DFT results

TaRhRu2 (I-4m2)
functional: HSE06 hybrid DFT
density of states within about 0.2 eV of the Fermi energy: 0.662 states/eV per atom
average Fermi velocity: 5.528 10⁵ m/s

InGeTe$_{2}$ (No. 166)
functional: MACE-MPA-0 (machine-learned potential)
V/N: 29.0 Å^3/atom

CdHgZn$_{2}$S$_{4}$ (No. 160), -3% [11$\bar{2}$0] uniaxial strain
functional: MACE-MPA-0 (machine-learned potential)
wavenumber of the lowest-lying optical phonon at the Brillouin zone centre (negative if imaginary): 26.48 cm-1

RhInO4 (P21/c)
functional: HISS
V/N: 11.3 Å^3/atom

InAlP$_{2}$ (No. 122), +1.5% isotropic strain within the (001) plane
functional: MS-PBEl
theoretical band gap E$_{g}$: 1.89 eV
observed: Al0.5In0.5P (alloy, F-43m): smallest direct gap = 2.69 eV (film, 5 K)

BaTiAs2 (P63/mmc)
functional: HSE06 hybrid DFT
V/N: 24.4 Å^3/atom

Sc$_{2}$TeSe$_{3}$ (No. 1), -4.5% isotropic strain within the (010) plane
functional: HSE06 hybrid DFT
theoretical E$_{g}$^dir: 1.059 eV

TiAlCo$_{4}$ (No. 216)
functional: PBEsol+SOC
net magnetic moment μ: 0.49 μ_B/atom